DFT results

TASK gives Ge$_2$TeS$_3$ (#5) ([010] axis strained uniaxially by -1%) a hole eff. mass (directional harmonic avg.) of 1.412 m₀.
GGA-PBEsol predicts that TaNbP$_2$ (#156) has a DOS within ~0.2 eV of E$_F$ of 0.540 states/eV per atom.
HSE predicts that IrGe4 (P3121) (-1.5% biaxial strain in the (0001) plane) has a calculated bandgap of 0.00 eV.
r²SCAN+rVV10 predicts that Hf$_4$ZrSe$_8$Te$_2$ (#156) has a volume of 26.4 Å3/atom.
PBEsol+U gives MgMnMo$_2$O$_8$ (#3) (+0.5% biaxial strain parallel to (010)) a maximum local spin moment of 4.553 μ_B.
GGA-PBEsol predicts that W3Ni (Pm-3n) has a formation energy per atom of 0.13 eV atom⁻¹.
optB88-vdW gives Al$_6$N$_4$PAs (#156) a DOS within ~0.4 eV of E$_F$ of 0.097 states/eV per atom.
r²SCAN+D3(BJ) predicts that C4H4GaI3N2 (P-1) (at 6 GPa) has a lattice constant a of 6.567 angstrom, a b of 8.626 angstrom, a lattice constant c of 8.591 angstrom, a density ρ of 4.209 g/cm^3, a mean nearest-neighbour (NN) spacing of 1.479 angstrom and a shortest N–neighbor distance in the first coordination shell of 1.326 angstrom. As measured, C4H4GaI3N2 (P-1) has a = 7.149, b = 9.399, c = 9.517 Å (single crystal, 123 K, single-crystal X-ray diffraction, on the paper's own axes).
GGA-PBEsol gives NbMo$_2$SiN$_2$ (#99) a DOS within ~0.2 eV of E$_F$ of 0.726 states/eV per atom.
HSE predicts that GaAs (#194) has a calculated bandgap of 0.00 eV. In experiments on GaAs (F-43m), the band gap is 1.42 eV (300 K, bulk).
r²SCAN predicts that TiPt$_3$Zn$_2$ (#123) has a calculated bandgap of 0.00 eV.
HSE06+D3(BJ) gives HfZrS$_3$Se (#8) a calculated minimum direct energy gap of 1.574 eV.